Ag3In2BiO6 in C2/m | HSEsol | calculated band gap 2.9 eV
Zn<sub>2</sub>Mg<sub>5</sub>O<sub>7</sub> in C2/m | r2SCAN | calculated band gap 3.5 eV
HfSiO4 in Cmmm, (010) surface, 9.8 Å film | PBEsol (remark: doubtful) | calculated band gap 1.0 eV [measured: bulk HfSiO4 (amorphous): band gap = 6.0 eV]
IrMn<sub>3</sub> in P6<sub>3</sub>/mmc, (10-10) face, 13.4 Å film | PBE (remark: doubtful) | calculated band gap 0.0 eV [measured: bulk IrMn3 (L12 (AuCu3 type), Pm-3m): band gap = 0 eV (metallic, no gap)]
VNb<sub>2</sub>HfC<sub>4</sub> in R3m, (11-20) face, 7.9 Å film | PBE | calculated band gap 0.0 eV
HfSiZrTiO8 in Pmm2 | vdW-DF-cx | calculated band gap 3.1 eV
PdFe in R-3m, (10-10) face, 5.5 Å film | PBE | calculated band gap 0.0 eV
AlGaTlP<sub>3</sub> in Imm2 | HSE06@PBE | calculated band gap 1.4 eV
Al<sub>2</sub>GaInSb<sub>4</sub> in R3m, (11-20) face, 6.6 Å film | PBEsol | calculated band gap 0.0 eV
GaIn<sub>3</sub>Te<sub>4</sub> in I422 | PBE | calculated band gap 0.0 eV
ScSb<sub>3</sub>SeTe<sub>5</sub> in Cm, free-standing 2D crystal, 1 layer | PBE+D3(BJ) | calculated band gap 0.7 eV
In2Ga4Se3S3 in Cm | PBEsol+D3(BJ) | calculated band gap 0.9 eV
CaH<sub>2</sub> in Fm-3m | HSE06 | calculated band gap 1.0 eV
HgMg3S2Te2 in P3m1, (11-20) surface, 4.3 Å film | PBEsol | calculated band gap 2.6 eV
Al<sub>3</sub>Ga<sub>2</sub>NP<sub>4</sub> in Cm, (010) face, 3.7 Å film | HSE06@PBE | calculated band gap 3.1 eV
BaSr3Ca2Mo2O12 in P-4m2 | r2SCAN | calculated band gap 2.4 eV
theta-Al<sub>2</sub>O<sub>3</sub>, (100) face, 17.4 Å film | HSE06 | calculated band gap 6.1 eV [measured: bulk Al2O3 (θ, C2/m): band gap = 7.4 eV]
In<sub>2</sub>O<sub>3</sub> in C2/m | HSE03 | calculated band gap 1.8 eV [measured: In2O3 (bixbyite, Ia-3): band gap = 2.9 eV (direct)]
scheelite-type YAsO<sub>4</sub>, (001) face, 8.4 Å film | HSE06@PBE | calculated band gap 5.8 eV
Rh<sub>2</sub>SrGe<sub>2</sub> in I4/mmm, (101) face, 11.8 Å film | r2SCAN | calculated band gap 0.0 eV
AuNa<sub>2</sub>KO<sub>2</sub> in Pnnm | PBE | calculated band gap 2.0 eV
wurtzite InP in P6<sub>3</sub>mc | HSE06@PBE | calculated band gap 1.1 eV [measured: InP (P63mc): band gap = 1.42 eV (nanostructure, 300 K, photoluminescence)]
Sb2SSeTe in P21/m | HSE06 | calculated band gap 0.2 eV
Al<sub>4</sub>ZnMgO<sub>8</sub> in F-43m | HSE06@PBE | calculated band gap 6.4 eV